At the r²SCAN level, ZrNb5N6 (Cmmm, no. 65) (under an applied pressure of 3 GPa) shows a distance from nitrogen to the furthest atom in its first coordination sphere of 2.329 angstrom and a volume change of -0.983 %.

According to WC, ordered Sc0.75In0.25N (Pmmm, no. 47) ([100]–[010] shear strain: +4.5%) has a theoretical lowest direct bandgap of 0.542 eV.

At the r²SCAN level, NaMgF3 (Cmcm) (started as Cmc21) shows a cell volume per atom of 10.9 Å3/atom. When NaMgF3 (Pnma) is measured, the volume is 11.15 Å³/atom (25 K, diffraction).

At the PBEsol level, LiAgS2 (Pnnm, no. 58) (under uniaxial strain of +1.5% in the [001] direction, other dimensions fixed) shows an average nearest-neighbor distance ⟨dNN⟩ of 2.443 angstrom, a minimum first-shell distance around Ag of 2.395 angstrom and a distance from silver to the furthest atom in its first coordination sphere of 2.395 angstrom.

At the r²SCAN+SOC level, a 2D sheet of NbWSe4 shows a near-Fermi-level density of states (DOS, window half-width ≈ 0.2 eV) of 0.484 states/eV per atom and an average in-plane Young's modulus of the sheet of 100.2 N/m.

According to AM05, defect chalcopyrite CdGa2Se4 has a formation energy per atom of -0.61 eV/atom.

At the PBE level, CsBa2AsBr2 (P-6m2, no. 187) ((0001) biaxial strain, ε = +1.5%) shows a strain energy per atom of 2.574 meV per atom and an average in-plane normal stress (+ tensile, − compressive) of 0.641 GPa.

At the PBE level, YReMn11 (Imm2, no. 44) shows a cell volume per atom of 12.7 Å3/atom.

According to r²SCAN, Pb2Sn2Se3S (I4/mmm, no. 139) (under an applied pressure of 0.5 GPa) has a cell volume per atom of 27.5 Å3/atom.

According to r²SCAN, CdZnSSe (P3m1, no. 156) (remark: without LO-TO splitting) has a maximum zone-center phonon frequency (no LO-TO splitting) of 334 cm-1.

According to TPSS, TiPb2C3 (P3m1, no. 156) has a near-Fermi-level density of states (DOS, window half-width ≈ 0.2 eV) of 0.569 states/eV per atom.

According to vdW-DF, Cu4CoPtNi2 (P4/mmm, no. 123) (remark: doubtful: it includes the strain energy of another functional's geometry) has a formation energy per atom of 0.11 eV/atom.

According to PBE, YbCrMnBi2 (P3m1) (+3% biaxial strain in the (0001) plane, other dimensions held) has an average nearest-neighbor distance ⟨dNN⟩ of 2.904 angstrom, a minimum first-shell distance around Bi of 2.812 angstrom and a distance from bismuth to the furthest atom in its first coordination sphere of 2.872 angstrom.

According to PBEsol, seifertite (SiO2) (Pbcn, no. 60) has a compression modulus of 309 GPa. In experiments on SiO2 (amorphous, vitreous silica), the bulk modulus is 37.4 GPa (298 K).

At the PBEsol level, LiCaSn (P63/mmc) shows a D_calc of 3.560 g/cm^3, an average nearest-neighbor distance ⟨dNN⟩ of 3.099 angstrom, a lattice parameter a of 5.313 angstrom, a lattice constant c of 6.323 angstrom and a ⟨dNN⟩ (Ca site, 11-fold coordination) of 3.294 angstrom.

At the PBEsol level, BBiO4 (I-4, no. 82) (remark: without LO-TO splitting) shows a maximum zone-center phonon frequency (no LO-TO splitting) of 916 cm-1.

According to r²SCAN, Sn5C3 (R3m, no. 160) (under an applied pressure of 2 GPa) has a theoretical band gap of 0.00 eV.

At the AM05 level, defect chalcopyrite MnGa2S4 (FM state) shows a magnetization M of 0.71 Bohr magnetons per atom.

According to r²SCAN, ordered AlP0.4As0.6 (Imm2, no. 44) has a formation energy per atom of -0.67 eV/atom.

At the PBE+U level, Ba4CaV5O15 (P4/m, no. 83) shows a formation energy per atom of -2.87 eV/atom.

At the PBEsol level, ordered In0.25Ga0.75As (Amm2, no. 38) shows a formation energy per atom of -0.26 eV/atom.

According to PBE, ordered Ge1.5Si1.5N4 (Pm, no. 6) ((100) biaxial strain, ε = +0.75%) has a strain energy per atom of 1.500 meV per atom and an average in-plane normal stress (+ tensile, − compressive) of 2.836 GPa.

At the HSE06 level, SrPbRu2O6 (Pmma, no. 51) (33% unlike-species pairs, Pmma ordering) shows a magnetization M of 0.40 Bohr magnetons per atom.

According to r²SCAN, GeWO5 (I4mm, no. 107) has a cell volume per atom of 16.1 Å3/atom.